PBEsol gives HfTiO4 (P4/nbm) (started as P4/nbm) a volume of 10.3 Å3/atom.
PBEsol predicts that Ti2CN (P4/mmm) (at 6 GPa) has a volume of 9.4 Å3/atom.
PBEsol predicts that K2AgGaH6 (Fm-3m) (at 6 GPa) has a volume of 10.6 Å3/atom.
PET-OMat-S (machine-learned potential) predicts that H4CoO2Cl2 (Immm) (remark: doubtful: the cell's symmetry or starting geometry may have kept it from a lower structure) has a volume of 13.7 Å3/atom. As measured, H4CoO2Cl2 (C2/m) has a volume of 12.02 Å³/atom (5 K, diffraction).
PET-OMat-S (machine-learned potential) gives LaFe2Si2 (I4/mmm) a volume of 16.3 Å3/atom.
PBEsol predicts that InGa4Sb5 (Cm) has a volume of 29.7 Å3/atom.
PBE predicts that TaNbSb2 (Cm) has a volume of 21.4 Å3/atom.
PET-MAD-S 1.6 (machine-learned potential) gives Pd2Na (P6_3/mmc) (+2.4% biaxial strain in the (0001) plane) a volume of 18.3 Å3/atom.
LDA gives Ba2HfPbO6 (P4/mmm) a volume of 14.5 Å3/atom.
MACE-MPA-0 (machine-learned potential) gives TiWNi4 (C2/m) (+1% biaxial strain in the (010) plane) a volume of 12.6 Å3/atom.
PBE+D3(BJ) predicts that MgCd2PAs (P3m1) has a volume of 21.0 Å3/atom.
r²SCAN predicts that MnFe2CoNi12 (R-3m) has a volume of 10.9 Å3/atom.
PBEsol predicts that TiAl3-type TaNi3 has a volume of 11.9 Å3/atom. Experiment gives it a volume of 12.26 Å³/atom (diffraction).
GFN1-xTB (tight binding) predicts that zincblende BeSe (+2% uniaxial strain along [110]) has a volume of 17.2 Å3/atom.
vdW-DF-cx predicts that LiNbSe3 (R-3c) (at 4 GPa) has a volume of 21.1 Å3/atom.
PBEsol gives Cd2TiSnO6 (R3) a volume of 12.4 Å3/atom.